DFT results

Calculations on KSr2Cu2I2 (P-6m2) with r2SCAN meta-GGA yield an atomic volume of 33 Å³/atom.

With r2SCAN+rVV10, we obtain for orthorhombic K₂BC₃N₃ (Fdd2, orthorhombic) an atomic volume of 17 Å³/atom.

With r2SCAN meta-GGA, we obtain for Ca2AuSiI (R3m) an atomic volume of 27 Å³/atom.

As measured, Y2AlSi2 (Immm) has a volume of 20.17 Å³/atom (diffraction). Calculations on orthorhombic Y₂AlSi₂ (Immm, orthorhombic) with DFT (PBE) yield an atomic volume of 20 Å³/atom.

With r2SCAN meta-GGA, we obtain for hexagonal GaAsO₃ (P6₃mc, hexagonal) an atomic volume of 13 Å³/atom.

With r2SCAN+D4, we obtain for rhombohedral NbSeF₃ (R3m, rhombohedral) an atomic volume of 23 Å³/atom.

Calculations on monoclinic KSeO₂F (Pc, monoclinic) with r2SCANh yield an atomic volume of 17 Å³/atom.

Calculations on NaSrAu2P2 (P-3m1) with DFT (PBEsol) yield an atomic volume of 22 Å³/atom.

With r2SCAN meta-GGA, we obtain for La3Pt4 (R-3) an atomic volume of 23 Å³/atom.

With vdW-DF-cx, we obtain for rhombohedral Bi₃TeI (R3m, rhombohedral) an atomic volume of 36 Å³/atom.

With r2SCAN+rVV10, we obtain for cubic Rb₂AgRhF₆ (Fm-3m, cubic) an atomic volume of 16 Å³/atom.

With HSE06 hybrid DFT, we obtain for Al4P2S3 (Cmc21) an atomic volume of 22 Å³/atom.

Calculations on eta-Mn₃N₂ (I4/mmm, tetragonal) with r2SCAN meta-GGA yield an atomic volume of 11 Å³/atom.

When K2TiSi3O9 (P63/m) is measured, the volume is 13.14 Å³/atom (diffraction). With HSE06 hybrid DFT, we obtain for K2TiSi3O9 (P63/m) an atomic volume of 13 Å³/atom.

Calculations on rhombohedral GaAl₃O₆ (R3, rhombohedral) with HSE06 hybrid DFT yield an atomic volume of 9 Å³/atom.

When InTeBr (P21/c) is measured, the volume is 34.31 Å³/atom (diffraction). Calculations on InTeBr (P3m1) with r2SCAN+rVV10 yield an atomic volume of 37 Å³/atom.